First-principles data

At the GFN1-xTB (tight binding) level, ScB4N5 (Imm2, #44) (remark: doubtful: it relaxed to a cell whose proportions differ from the given one's by over 8%) shows a direction-averaged hole mass m_h (harmonic mean) of 5.170 m_e.
At the HSE06 level, CsKMoBr6 (F-43m) (on the lattice of CsKUBr6) shows a DOS near E_F (about ±0.2 eV) of 0.660 states/eV per atom, a spin polarisation near the Fermi level of 100 % and a largest local magnetic moment (spin contribution) of 1.584 μ_B.
At the WC level, Al2W3Ti3C4 (P3m1, #156) shows a DOS near E_F (about ±0.4 eV) of 0.388 states/eV per atom.
According to GGA-PBEsol, NbCo4B2 (Cmmm) (spins ferromagnetic) has an enthalpy of formation of -0.38 eV per atom.
According to PET-OMat-S (machine-learned potential), HfZnCdSe4 (I-4, #82) has a lowest Γ-point phonon frequency excluding acoustic modes (imaginary reported as negative) of 49.27 cm-1.
At the GGA-PBEsol level, Zr7Mg (Immm, #71) shows a volume per atom of 22.4 Å³/atom.
At the r2SCAN+D3(BJ) level, ScCsH2P2O8 (P21/c, #14) (under uniaxial strain of +1.5% in the [100] direction) (remark: doubtful) shows an electron band mass of 9.04 m_e.
According to B3PW91, SnGa2I6 (R3, #146) has a theoretical E_g of 3.04 eV.
According to r²SCAN, VLuNO (P4/mmm, #123) (+3% equibiaxial strain in (001)) has a theoretical E_g of 1.12 eV.
At the HSE06 level, PbAu2Ag (Cmc21, #36) (-1.5% equibiaxial strain in (100)) shows a theoretical E_g of 0.00 eV.
At the GGA-PBEsol level, ZnNiPt2 (Pmmm, #47) (alternating spin-up and spin-down (100) planes) shows a net spin moment of 0.00 μB/atom.
At the r²SCAN level, CsCl-type AlFe (+1.6% equibiaxial strain in (111)) (remark: doubtful: the cell's symmetry or starting geometry may have kept it from a lower structure) shows a DOS near E_F (about ±0.2 eV) of 0.737 states/eV per atom, a mean Fermi speed of 4.380 10⁵ m/s, a spin polarisation near the Fermi level of -60.00 %, a largest local magnetic moment (spin contribution) of 2.271 μ_B, a strain energy per atom of -24.79 meV atom⁻¹ and a direction-averaged in-plane stress σ_ip (positive for tension) of -2.748 GPa. In the lab, unstrained AlFe (Pm-3m) shows an ordered moment of 0 μB (for Fe).
At the r²SCAN level, alpha-V2Zn2O7 (under 3 GPa) shows a unit-cell edge length a of 7.113 Å, a lattice parameter b of 8.241 Å, a c of 10.08 Å, a volumetric mass density of 4.167 g/cm3, an average nearest-neighbor distance of 1.740 Å and a d_min(V–first shell) of 1.669 Å. In the lab, V2Zn2O7 (alpha, monoclinic, C2/c) shows a = 7.428, b = 8.329, c = 10.089 Å (300 K, powder XRD, on the paper's own axes).
According to HSE06, Bi4Pt4Zr2Hf (I-42m, #121) (+3.38% shear, axes [100] and [001]) has an average nearest-neighbor distance of 2.725 Å, a d_min(Zr–first shell) of 2.734 Å and a distance from Zr to its farthest first-shell neighbor of 2.776 Å.
According to GGA-PBEsol, WRuO5 (C2/c, #15) has an average distance from the Ru site to its 4 nearest neighbors of 1.827 Å.
According to HSE06, Sn2Pd7CuAu2 (Cm, #8) has a DOS near E_F (about ±0.4 eV) of 0.312 states/eV per atom.